Crystal & Symmetry & Case & lab value & Theory & Remark & Result \\
\hline
CoCrCl$_6$ & - & 2D sheet, +2% uniaxial strain along a shortest lattice vector & - & PBEsol & - & ionization energy 6.43 eV \\
InGa$_5$P$_6$ & P3m1, no. 156 & +3.6% shear strain between [1-100] and [11-20] & - & r2SCAN & - & mean distance to the nearest neighbour 2.375 Å; shortest distance from In to its first shell of neighbours 2.470 Å; longest distance from In to its first shell of neighbours 2.552 Å \\
Sn$_2$Si$_3$C$_2$Ge$_3$ & R3m, no. 160 & -1.2% biaxial strain in the (0001) plane & - & PBEsol & - & lattice constant a 3.696 Å; lattice constant c 47.40 Å; density 5.008 g/cm³; mean distance to the nearest neighbour 2.190 Å; shortest distance from Sn to its first shell of neighbours 2.168 Å; longest distance from Sn to its first shell of neighbours 2.251 Å \\
LiAuClI & Pmm2, no. 25 & - & - & PBEsol & - & mean electron effective mass 0.27 m_e \\
Mg$_2$TiSiO$_6$ & R3, no. 146 & +0.8% biaxial strain in the (10-10) plane & - & rigid-ion Morse (force field) & - & volume 10.0 Å³/atom \\
spinel MgNi$_2$O$_4$ & - & spins ferromagnetic & - & LDA & - & net magnetic moment 0.28 μB/atom \\
MgVHg6 & P-6m2 & - & - & PET-OMat-S (machine-learned potential) & doubtful: it relaxed to a cell whose proportions differ from the given one's by over 8%; without LO-TO splitting & highest zone-center phonon frequency 181 cm-1 \\
tetragonal La4310 & - & +1% uniaxial strain along [001] & unstrained La4Ni3O10 (Cmce): volume 12.16 Å³/atom (diffraction) & SevenNet-l3i5 (machine-learned potential) & - & volume 12.4 Å³/atom \\
Co3Au3Sn2 & Amm2 & - & - & PBEsol & - & net magnetic moment 0.52 μB/atom \\
CdZn$_2$Ga$_2$O$_6$ & R3m, no. 160 & - & - & PBE & - & hole mass (harmonic mean over directions) 0.995 m_e \\
LaNiCdSi & Cmmm, no. 65 & - & - & SevenNet-0 (machine-learned potential) & - & bulk modulus 77 GPa \\
RuPtNi$_2$Ge$_4$ & Pm, no. 6 & - & - & LDA & - & lattice constant a 5.592 Å; lattice constant b 3.252 Å; lattice constant c 6.119 Å; density 10.51 g/cm³; mean distance to the nearest neighbour 2.370 Å; β of the conventional cell 90.08 ° \\
DyFeB$_4$ & Pbam, no. 55 & - & - & PBE & - & formation energy -0.62 eV/atom \\
chlorargyrite (silver chloride) & - & started as P21/m & - & PBEsol & doubtful: it includes the strain energy of another functional's geometry & energy relative to the rocksalt structure -0.02 meV/atom \\
La$_4$AgHgCu$_2$Sb$_8$ & I$\bar{4}$2m, no. 121 & - & - & PBE & - & lattice constant a 6.293 Å; lattice constant c 21.33 Å; density 7.728 g/cm³; mean distance to the nearest neighbour 3.026 Å; shortest distance from Cu to its first shell of neighbours 2.848 Å; longest distance from Cu to its first shell of neighbours 3.555 Å \\
Fe5Co2PdNi2 & P4/mmm & - & - & PBEsol & - & volume 11.5 Å³/atom \\
Ta$_2$W$_2$Se$_5$Te$_3$ & P3m1, no. 156 & - & - & r2SCAN & doubtful: the average over energy may be far from the value at the Fermi level itself, and can even change the other way & density of states within about 0.4 eV of the Fermi level 0.423 states/eV per atom \\
ZrVSb$_2$Cl$_2$ & - & 2D sheet & - & AM05 & doubtful & work function 4.47 eV \\
MoSi & P2$_1$3, no. 198 & - & - & PBEsol & - & formation energy -0.43 eV/atom \\
PtNiCu4Ga4 & P4mm & - & - & SevenNet-0 (machine-learned potential) & - & elastic constant C11 122.9 GPa; elastic constant C12 131.3 GPa; elastic constant C13 123.4 GPa; elastic constant C33 226.8 GPa; elastic constant C44 21.55 GPa \\
HfZrAl & Ima2, no. 46 & - & - & LDA & - & volume 19.5 Å³/atom \\
ZrTa$_3$Si$_4$ & Pm, no. 6 & - & - & PET-OMAD-S (machine-learned potential) & - & formation energy -0.65 eV/atom \\
Hg$_4$S$_2$SeTe & P3m1, no. 156 & P3m1 order with 30% unlike pairs & - & PBEsol & - & computed band gap 0.00 eV \\
SiSn & Pm$\bar{3}$m, no. 221 & - & - & r2SCAN & doubtful: it includes the strain energy of another functional's geometry & energy relative to the R-3m structure 415.5 meV/atom \\